DFT results

hexagonal Ti4C2GeAl in P-6m2
functional: HSE06
remark: doubtful: it includes the strain energy of another functional's geometry
formation energy: -0.89 eV per atom

orthorhombic scandium indium bismuth oxide Sc3InBi2O4 in Amm2
functional: r²SCAN
density: 6.818 g/cm³
mean distance to the nearest neighbour: 2.319 Å
lattice constant a: 5.225 Å
lattice constant b: 5.220 Å
lattice constant c: 13.07 Å
mean distance from Sc to its 4 nearest neighbours: 2.057 Å

trigonal SnGeSi in P3m1, +2% biaxial strain in the (0001) plane, other dimensions held
functional: SevenNet-l3i5 (machine-learned potential)
energy relative to the unstrained cell: 8.208 meV/atom
mean in-plane stress, positive in tension: 2.411 GPa

monoclinic Mg-Ag-In-Al compound MgAgInAl in Cm
functional: LDA
formation energy: -0.06 eV per atom

hexagonal rubidium silicide RbSi in P-62m
functional: PBEsol
remark: without LO-TO splitting
highest zone-center phonon: 598 cm⁻¹

rhombohedral SiP in R-3m
functional: HSE06+D3(BJ)
volume: 19.2 Å³ per atom
measured: SiP (Cmc21): volume 20.64 Å³/atom (293 K, diffraction)

trigonal barium tantalum oxide BaTa2O6 in P-31m, +1.5% biaxial strain in the (11-20) plane
functional: r²SCAN
lowest optical phonon at the zone centre (negative if imaginary): 16.87 cm⁻¹
mean electronic relative permittivity: 3.667
long-wavelength refractive index (mean over directions): 1.915

α-rhombohedral B
functional: PBEsol
lowest optical phonon at the zone centre (negative if imaginary): 489.1 cm⁻¹
mean lattice thermal conductivity at 300 K: 114.3 W/(m K)
lattice thermal conductivity across the c axis at 300 K: 89.69 W/(m K)
lattice thermal conductivity along the c axis at 300 K: 163.5 W/(m K)
mean lattice thermal conductivity at 300 K with a single isotope of each element: 133.2 W/(m K)
measured: B (phase not stated): thermal conductivity 27 W/(m K) (crystalline); B (β, R-3m): thermal conductivity 27.6 W/(m K) (300 K), thermal conductivity 0.27 W/(cm K) (single crystal, 290 K, averaged over crystal directions)

trigonal Ba-Sr-Bi compound Ba2SrBi2 in P-3m1
functional: PBEsol
remark: doubtful: the gap is so narrow that the bands may be crossed or inverted
calculated smallest direct gap: 0.110 eV

CdZn3S2Se2 in Amm2
functional: PBEsol
remark: doubtful
mean electronic relative permittivity: 6.881
long-wavelength refractive index (mean over directions): 2.623

tetragonal ordered CuAl0.5Ga0.5Te2 in I-4
functional: DD-RSH-CAM
calculated band gap: 1.83 eV
measured: CuAl0.5Ga0.5Te2 (alloy, I-42d): band gap 1.65 eV (film, optical absorption)

tetragonal ordered Rb0.5Cs0.5Au2P in I-4m2
functional: r²SCAN
mean electronic relative permittivity: 7.936
long-wavelength refractive index (mean over directions): 2.817

monoclinic ordered Cs0.5Rb2.5Au2I in C2
functional: r²SCAN
formation energy: -0.78 eV per atom

Li2ZnAsS4 in I-42m
functional: PET-OMAD-S (machine-learned potential)
remark: doubtful: the cell is unstable against strain in DFT
bulk modulus: 44 GPa

Au2GeSSe2 in Cmc21
functional: r²SCAN
density: 6.631 g/cm³
mean distance to the nearest neighbour: 2.348 Å
lattice constant a: 13.35 Å
lattice constant b: 8.248 Å
lattice constant c: 5.972 Å
mean distance from the Au site to its 4 nearest neighbours: 2.718 Å

tetragonal Ba-Li-Mg compound BaLiMg2 in P4/mmm
functional: HSE06
elastic constant C44: 10.92 GPa

rhombohedral titanium aluminum carbide Ti2AlC in R-3m
functional: PBEsol+DMFT
calculated band gap: 0.00 eV
measured: Ti2AlC (MAX phase): band gap 0 eV (metallic, no gap)

trigonal sodium indium tin fluoride NaInSnF6 in P312
functional: HSE06
lattice constant a: 5.849 Å
lattice constant c: 5.775 Å
density: 3.596 g/cm³
mean distance to the nearest neighbour: 2.111 Å
shortest distance from Na to its first shell of neighbours: 2.333 Å
longest distance from Na to its first shell of neighbours: 2.333 Å

tetragonal Nb-Co-Cu compound Nb3Co4Cu in I4/mmm
functional: r²SCAN
remark: without LO-TO splitting
highest zone-center phonon: 276 cm⁻¹

Pt5Au in P4/mmm
functional: PET-OMat-S (machine-learned potential)
lowest optical phonon at the zone centre (negative if imaginary): 40.61 cm⁻¹

hexagonal barium lithium gold arsenide Ba2LiAuAs2 in P-6m2
functional: HSE06
density of states within about 0.2 eV of the Fermi level: 0.018 states/eV per atom
shear modulus (Hill average): 31.78 GPa
Young's modulus (Hill average): 77.65 GPa
elastic constant C11: 102.3 GPa
elastic constant C12: 29.72 GPa
elastic constant C13: 22.94 GPa

InBi in P4/nmm, +2.4% biaxial strain in the (001) plane
functional: PBEsol
lowest optical phonon at the zone centre (negative if imaginary): 35.01 cm⁻¹

trigonal Hg2Cd4SeTe5 in P3m1
functional: PET-MAD-S 1.6 (machine-learned potential)
shear modulus (Hill average): 11.83 GPa
Young's modulus (Hill average): 32.28 GPa
elastic constant C11: 59.48 GPa
elastic constant C12: 31.28 GPa
elastic constant C13: 27.10 GPa
elastic constant C33: 65.88 GPa

hexagonal ordered CaAg3Al0.5Ga1.5 in P-6m2
functional: PET-OMat-S (machine-learned potential)
shear modulus (Hill average): 29.04 GPa
Young's modulus (Hill average): 76.24 GPa
elastic constant C11: 104.2 GPa
elastic constant C12: 52.06 GPa
elastic constant C13: 42.08 GPa
elastic constant C33: 129.7 GPa

NiSb2 in Fm-3m
functional: SevenNet-l3i5 (machine-learned potential)
elastic constant C11: 116.6 GPa
elastic constant C12: 60.21 GPa
elastic constant C44: -12.27 GPa

ZrAuCuAl in F-43m
functional: HISS
remark: without LO-TO splitting
highest zone-center phonon: 235 cm⁻¹

orthorhombic CsH2SI in Pmma
functional: DSH
calculated smallest direct gap: 6.561 eV

MgCd4S2Se3 in Imm2
functional: HSE06
calculated band gap: 1.97 eV

tetragonal Cs2TeCl4I2 in I4/m
functional: HSE06
calculated smallest direct gap: 2.605 eV
hole mass (harmonic mean over directions): 1.852 m_e

orthorhombic strontium tin selenide SrSn2Se3 in Immm
functional: r²SCAN
highest zone-centre vibration of the computed cell: 172.6 cm⁻¹

tetragonal Ta4ON in I-4m2
functional: PBEsol
volume: 13.0 Å³ per atom

CaLa2Ru in P4/mmm
functional: PBEsol
volume: 30.6 Å³ per atom